{"compound": "BaMnS5Sc2", "space_group": "Cmc21", "method": "r²SCAN", "formation energy [eV per atom]": -2.0}
{"compound": "Mg2O7Ta2", "space_group": "P-1", "system": "spin polarization neglected", "method": "r²SCAN", "formation energy [eV per atom]": -3.1}
{"compound": "Ge2SeS", "space_group": "P21/m", "method": "r2SCAN+rVV10", "formation energy [eV per atom]": -0.2}
{"compound": "MgAl2SiO6", "space_group": "R-3m", "method": "r²SCAN", "formation energy [eV per atom]": -2.9}
{"compound": "TeO2", "space_group": "I-42d", "method": "r2SCAN+D4", "formation energy [eV per atom]": -1.0, "measured": "TeO2 (P43212): formation enthalpy = -322.7 kJ/mol (298.15 K)"}
{"compound": "CuNd2O6Ti", "space_group": "P21/c", "method": "r²SCAN", "formation energy [eV per atom]": -3.0}
{"compound": "InMg3N3", "space_group": "P41", "method": "r²SCAN", "formation energy [eV per atom]": -0.7}
{"compound": "FePd6Au", "space_group": "P4/mmm", "method": "r²SCAN", "formation energy [eV per atom]": -0.1}
{"compound": "BiCu3Fe4O12", "space_group": "R-3", "method": "r²SCAN", "formation energy [eV per atom]": -1.2}
{"compound": "H6MgSc3", "space_group": "R-3m", "method": "r²SCAN", "formation energy [eV per atom]": -0.6}
{"compound": "O4RuW", "space_group": "Pnc2", "method": "r²SCAN", "formation energy [eV per atom]": -1.8}
{"compound": "SrAg5Bi3", "space_group": "P4/nmm", "method": "r²SCAN", "formation energy [eV per atom]": -0.1}
{"compound": "SiTa7", "space_group": "Pm-3", "method": "r²SCAN", "formation energy [eV per atom]": -0.2}
{"compound": "Al2Mo3O12", "space_group": "R-3c", "system": "spin polarization neglected", "method": "r²SCAN", "formation energy [eV per atom]": -2.5}
{"compound": "AgIr", "space_group": "Pmmn", "method": "r²SCAN", "formation energy [eV per atom]": 0.0}
{"compound": "Se5V3", "space_group": "P-1", "method": "r2SCAN+rVV10", "formation energy [eV per atom]": -1.0}
{"compound": "CTi2Zr", "space_group": "C2/m", "method": "r²SCAN", "formation energy [eV per atom]": -0.4}
{"compound": "BiFe3O6", "space_group": "Pbcm", "method": "r2SCAN+U+rVV10", "formation energy [eV per atom]": -1.6}
{"compound": "O2PtZn", "space_group": "P42/mmc", "method": "r²SCAN", "formation energy [eV per atom]": -0.9}
{"compound": "Fe2P", "space_group": "P-62m", "method": "r²SCAN", "formation energy [eV per atom]": -0.3, "measured": "formation enthalpy = -160.2 kJ/mol (298 K)"}
{"compound": "Cu3O5Zn2", "space_group": "P2/m", "method": "r²SCAN", "formation energy [eV per atom]": -1.1}
{"compound": "Mo2MnRu3Al2", "space_group": "Pn-3m", "method": "r²SCAN", "formation energy [eV per atom]": -0.3}
{"compound": "Ge7O21Pt3Ru4", "space_group": "Cmc21", "system": "spin polarization neglected", "method": "r²SCAN", "formation energy [eV per atom]": -1.2}
{"compound": "Si5Y2", "space_group": "P4/mmm", "method": "r²SCAN", "formation energy [eV per atom]": -0.2}